PBE run on AgTlTeO3 [Iba2, orthorhombic], shear strain of +1.12% between the [100] and [010] directions finished: me* = 0.57 m0
AM05 run on W2Mo3 [R-3m, rhombohedral], under 10 GPa finished: DOS within ~0.2 eV of EF = 0.762 states/eV per atom
MACE-MPA-0 (machine-learned potential) run on zinc-blende GaAs [F-43m], +1.5% biaxial strain in the (001) plane finished: V/N = 24.0 A^3/atom [expt.: unstrained GaAs (F-43m): volume 22.59 Å³/atom (diffraction)]
PBEsol run on HfTi3Si4 [Pmn2_1, orthorhombic], -1.5% equibiaxial strain in (001) (remark: doubtful: the average over energy may be far from the value at the Fermi level itself, and can even change the other way) finished: DOS within ~0.4 eV of EF = 0.349 states/eV per atom
revPBE run on PdNiGeSi [Pmn2_1, orthorhombic] finished: calculated bandgap = 0.00 eV
MACE-MPA-0 (machine-learned potential) run on Cs4SnO4 [C2/c, monoclinic] finished: formation energy = -1.58 eV per atom
r2SCAN+rVV10 run on T-YTaO4 [I41/a] (remark: doubtful: it includes the strain energy of another functional's geometry) finished: formation energy = -3.64 eV per atom [expt.: YTaO4 (M' monoclinic, P2/c): formation enthalpy -2067 kJ/mol (powder, 298 K, oxide melt solution calorimetry with literature oxide enthalpies)]
r2SCAN run on In2Al3As5 [C2, monoclinic] finished: calculated smallest direct gap = 1.328 eV